Calculated properties

## cubic tin (Sn) (space group #225), (111) facet, 11.2 Å film
PBEsol results
calculated band gap: 0.0 eV
experiment: bulk Sn (α): band gap = 0.0 eV (0 K, direct)

## trigonal Ga6P3As2Sb (space group #156), Ga_{P}⁰ defect (site 2 of 3), 36-atom cell
PBE results
mean outward shift of the defect site's first shell of neighbours: 0.021 Å
largest shift of a host atom: 0.042 Å

## rhombohedral Sc2GaAlO6 (scandium gallium aluminum oxide) (space group #146), Sn_{Al} defect, 1 in 4
PBE results
remark: doubtful: it includes the strain energy of another functional's geometry
substitution energy: 6.1 eV

## orthorhombic W2MoSi6 (tungsten molybdenum silicide) (space group #21), Mn_{Mo} defect, 1 in 4
r2SCAN results
remark: doubtful: the moment doesn't fit the electron count, so bands are partly filled on this k-mesh
net spin moment of the cell: 1.15 μB
largest spin moment on one atom: 1.846 μB

## GaAl4Sb5 (space group R3m), Se substituting for Sb (site 3 of 5), 1 in 20
PBE results
calculated gap between filled and empty levels: 0.000 eV

## ZnI2O6 (space group P21), Si substituting for I (site 1 of 2), 25% Si
r2SCAN results
lattice constant a: 5.305 Å
lattice constant b: 5.320 Å
lattice constant c: 8.922 Å
mean distance from the doped site to its 3 nearest neighbours: 1.620 Å
change in volume per atom: -6.785 %

## monoclinic ordered Hf0.5Ti0.5O2 (space group #4), V_{Ti}⁰ defect, 24-atom cell, from the pure elements
MACE-MPA-0 (machine-learned potential) results
defect formation energy: 13.6 eV

## orthorhombic zirconium diphosphide (ZrP2) (space group #62)
PBE results
volume: 17 Å³/atom
experiment: volume = 16.69 Å³/atom (diffraction)

## hexagonal Co3Si (cobalt silicide) (space group #194)
PBEsol results
density of states within about 0.2 eV of the Fermi level: 1.421 states/eV per atom
spin polarisation near the Fermi level: -60.16 %
largest spin moment on one atom: 1.017 μB

## trigonal InGaAlAs3 (indium gallium aluminum arsenide) (space group #156), Al_{In}⁰ defect, 24-atom cell
HSE06 results
calculated widest gap near the Fermi level: 0.940 eV
calculated gap between filled and empty levels: 0.940 eV

## SnSiO4 (space group Cmmm), (010) surface, 9.7 Å film
PW91 results
ionization energy: 6.9 eV

## orthorhombic In2PBr (space group #31), atomically thin sheet, 1 layer
PBE+D3(BJ) results
electron affinity: 5.2 eV

## W2Te3S, sheet
HSE06 results
remark: doubtful: the step to a band edge, which was taken from another method's bands, may not hold here
ionization energy: 5.0 eV

## rhombohedral ordered MgS0.8Te0.2 (11-20) (space group #166), 3.8 Å film
PBEsol results
electron affinity: 3.4 eV

## orthorhombic ordered LiBr0.5Cl0.5 (space group #74)
WC results
calculated widest gap near the Fermi level: 5.276 eV
calculated gap between filled and empty levels: 5.276 eV

## monoclinic Si2GeO6 (space group #5)
WC results
remark: doubtful: it includes the strain energy of another functional's geometry
energy of mixing from SiO2 and GeO2 in the P3221 structure: 14.20 meV/atom

## trigonal vanadium disilicide (VSi2) (space group #151), Vac_{Si}⁰ defect, 27-atom cell, Si-rich
PET-OMat-S (machine-learned potential) results
defect formation energy: 2.1 eV

## GaP (space group P3m1), Pb substituting for Ga, 1 in 18
PBE results
substitution energy: 2.2 eV

## H-LaBO3 (space group P21/m), N substituting for O (site 1 of 2), 1 in 18
RPBE results
net spin moment of the cell: 1 μB
largest spin moment on one atom: 0.763 μB

## wurtzite zinc oxide (11-20), 9.9 Å film
PBE results
mean distance to the nearest neighbour: 1.951 Å
distance between the film's outermost nuclei: 8.239 Å
shortest distance between two atoms: 1.887 Å

## trigonal Ta2TiC3 (tantalum titanium carbide) (space group #164), (10-10) facet, 5.4 Å film
PET-MAD-S 1.6 (machine-learned potential) results
surface energy: 4.0 J/m2

## trigonal ordered Cd0.5Mg0.5Te (11-20) (space group #156), 4.6 Å film
PBEsol results
mean distance to the nearest neighbour: 2.732 Å
distance between the film's outermost nuclei: 2.791 Å
shortest distance between two atoms: 2.726 Å

## trigonal selenium (Se) (space group #152)
r²SCAN+D3(BJ) results
calculated widest gap near the Fermi level: 0.664 eV
calculated gap between filled and empty levels: 0.664 eV
experiment: band gap = 1.8 eV (298 K)

## TiTaSi2 (space group Immm), (100) surface, 5.4 Å film
PW91 results
work function: 4.2 eV